First-principles data

When Li6O2ClBr (space group P4/mmm) (+2.4% uniaxial strain along [001]) is calculated with HSE06@PBE, the calculated energy gap is 6.01 eV.
We ran r2SCAN meta-GGA on monoclinic Ge₂BiSb₃Te₈ (space group Cm) (P = 4 GPa) and found that its first-shell Sb bond distance (max.) is 3.182 Å and its ΔV/V0 is -8.783 %.
When Tl6SiGeF14 (space group Cmmm) (+2.4% biaxial strain in the (100) plane) is calculated with r2SCAN meta-GGA, the E_strain is 2.856 meV atom⁻¹ and the mean in-plane normal stress in the tension-positive convention is 1.450 GPa.
We ran rev-vdW-DF2 on Pb2SSe (space group Amm2) and found that its atomic volume is 27.4 A^3/atom.
We ran GGA-PBE on orthorhombic Cu₃Ba₂ScO₇ (space group Pmmm) (P = 8 GPa) and found that its near-Fermi-level density of states (DOS, window half-width ≈ 0.4 eV) is 0.274 states/eV per atom.
We ran LAK on W3GeSi5 (space group Fmm2) (-2% uniaxial strain along [001]) (remark: doubtful) and found that its near-Fermi-level density of states (DOS, window half-width ≈ 0.2 eV) is 0.065 states/eV per atom.
We ran GGA-PBEsol on monoclinic ordered Zr₀.₅Ti₀.₅O₂ (space group P2/c) (-1% biaxial strain parallel to (010)) and found that its E_strain is 1.603 meV atom⁻¹ and its mean in-plane normal stress in the tension-positive convention is -1.860 GPa.
When tetragonal Cu₂CeGe₂ (space group I4/mmm) is calculated with GGA-PBEsol, the maximum atom-resolved spin moment is 0.388 μB. When Cu2CeGe2 (I4/mmm) is measured, the ordered moment is 0.74 μB (for Ce, incommensurate magnetic structure, neutron diffraction).
We ran rVV10 on rhombohedral ordered Sn₀.₅Ge₀.₅Se₀.₅Te₀.₅ (space group R3m) (remark: doubtful) and found that its orientationally averaged effective hole mass (harmonic average) is 0.217 m_e.
When cubic MnAu (space group Pm-3m) is calculated with LDA (VWN) (remark: not the ground state), the near-Fermi-level density of states (DOS, window half-width ≈ 0.2 eV) is 0.715 states/eV per atom, the average Fermi velocity is 5.487 10⁵ m/s, the near-EF spin polarization is -54.07 % and the maximum atom-resolved spin moment is 3.757 μB. Experimentally, MnAu (phase not stated) has an ordered moment of 4.6 μB (for Mn, neutron diffraction).
We ran MACE-MPA-0+D3(BJ) (machine-learned potential) on trigonal ordered HfS₁.₇₅Se₀.₂₅ (space group P3m1) and found that its G_VRH is 25.71 GPa, its isotropic Young's modulus in the Voigt–Reuss–Hill (VRH) scheme is 64.35 GPa, its elastic tensor component C11 is 149.9 GPa, its elastic tensor component C12 is 30.54 GPa, its elastic tensor component C13 is 11.32 GPa and its elastic tensor component C33 is 47.05 GPa.
We ran PBE+D3(BJ) on W3MoS8 (space group Imm2) (-1.6% biaxial strain in the (010) plane) and found that its calculated lowest direct bandgap is 1.414 eV. As measured, Mo0.25W0.75S2 (alloy, P63/mmc) has a band gap of 2.27 eV (1 layer, 300 K, scanning tunnelling spectroscopy).
We ran GGA-PBE on Sr2HfNbO6 (space group P4/mmm) and found that its lowest zone-center optical phonon frequency (negative if imaginary) is 50.85 1/cm.
When Ga2PAs (space group Pmn21) (+2% biaxial strain in the (001) plane, other dimensions held) is calculated with r2SCAN meta-GGA (remark: without LO-TO splitting), the highest-frequency Γ mode without LO–TO splitting is 352 1/cm.
When orthorhombic Pb₄Zn₄CoY₂ (space group Pmm2) (+2% biaxial strain parallel to (010)) is calculated with PET-OMat-S (machine-learned potential), the atomic volume is 22.8 A^3/atom.
When trigonal Sn₂AuCo₂Cu (space group P-3m1) is calculated with GGA-PBE, the density is 11.00 g/cm3, the mean NN distance is 2.624 Å, the unit-cell edge length a is 4.445 Å, the lattice constant c is 5.430 Å and the mean distance between the cobalt site and the 11 closest atoms is 2.781 Å.